First-principles data

cadmium selenogallate (CdGa₂Se₄) [I4/m, tetragonal]
functional: r2SCAN+rVV10
mean atomic volume: 25 Å³/atom
experiment: CdGa2Se4 (I-4): volume 25.28 Å³/atom (diffraction)

Ca₅MnO₆ [C2/m, monoclinic]
functional: r2SCAN+U
mean atomic volume: 13 Å³/atom

Ti₅Sn₃O [P6₃/mcm, hexagonal]
functional: r2SCAN
mean atomic volume: 17 Å³/atom

FeIr₈ [I4/mmm, tetragonal]
functional: r2SCAN
mean atomic volume: 14 Å³/atom

Sr₃PtZn₃ [C2/m, monoclinic]
functional: r2SCAN
mean atomic volume: 27 Å³/atom

Bi₄Al₇CrO₁₈ [P2, monoclinic]
functional: r2SCAN
mean atomic volume: 12 Å³/atom

YAgIn₂ [P4/mmm, tetragonal]
functional: r2SCAN
mean atomic volume: 23 Å³/atom

HgBeSe₂ [I4̄2d, tetragonal]
functional: r2SCAN
mean atomic volume: 22 Å³/atom

Ta7Ni6 [R-3m]
functional: r2SCAN
mean atomic volume: 14 Å³/atom

Sc3SbTe3 [P21/m]
functional: r2SCAN+rVV10
mean atomic volume: 29 Å³/atom

Ni₃O₄ [Cmmm, orthorhombic]
functional: r2SCAN+U
mean atomic volume: 10 Å³/atom

ThSn₂ [Cmcm, orthorhombic]
functional: r2SCAN+rVV10
mean atomic volume: 28 Å³/atom
experiment: volume 27.79 Å³/atom (diffraction)

hexagonal antiperovskite Ba₃BiN
functional: r2SCAN+rVV10
mean atomic volume: 34 Å³/atom

MnNb₃S₆ [P6₃22, hexagonal]
functional: r2SCAN
mean atomic volume: 18 Å³/atom

LiSrTaF₈ [I4̄, tetragonal], non-spin-polarized
functional: r2SCAN+U
mean atomic volume: 13 Å³/atom

BaAu2SiS4 [I222]
functional: HSE06
mean atomic volume: 25 Å³/atom

KPd₂Pb [Pmmn, orthorhombic]
functional: r2SCAN
mean atomic volume: 27 Å³/atom

MnOs [Pm3̄m, cubic]
functional: r2SCAN
mean atomic volume: 13 Å³/atom

ZrNbO₄ [C2/m, monoclinic]
functional: r2SCAN+rVV10
mean atomic volume: 12 Å³/atom

Sr₃CaN₂Cl₂ [Cm, monoclinic]
functional: r2SCAN
mean atomic volume: 22 Å³/atom

A-type dysprosium sesquioxide
functional: PBE0
mean atomic volume: 13 Å³/atom
experiment: Dy2O3 (Ia-3): volume 15.01 Å³/atom (diffraction)

Hg2CdSe2S [Imm2]
functional: r2SCAN+rVV10
mean atomic volume: 28 Å³/atom

YWB₄ [Pbam, orthorhombic]
functional: HSE06
mean atomic volume: 10 Å³/atom

delafossite LaCuO₂
functional: r2SCAN+rVV10
mean atomic volume: 18 Å³/atom
experiment: volume 18.10 Å³/atom (diffraction)

Sc₄AlN₃ [P6₃/mmc, hexagonal]
functional: r2SCAN
mean atomic volume: 14 Å³/atom

SrNi6Ge4 [P-6m2]
functional: r2SCAN
mean atomic volume: 14 Å³/atom

Sc₈N₅ [R3̄m, rhombohedral]
functional: r2SCAN
mean atomic volume: 15 Å³/atom

NbTeSe [P3m1, trigonal]
functional: vdW-DF3-opt2
mean atomic volume: 24 Å³/atom

zincblende indium monophosphide
functional: r2SCANh
mean atomic volume: 26 Å³/atom
experiment: volume 25.03 Å³/atom (diffraction)

Ti2Sn3O10 [Cmm2]
functional: r2SCAN+rVV10
mean atomic volume: 11 Å³/atom

lead nickel vanadate (PbNi₂V₂O₈) [I4₁cd, tetragonal]
functional: r2SCAN+U
mean atomic volume: 12 Å³/atom

pyrite-type ruthenium(IV) sulfide
functional: r2SCAN
mean atomic volume: 15 Å³/atom
experiment: volume 14.72 Å³/atom (diffraction)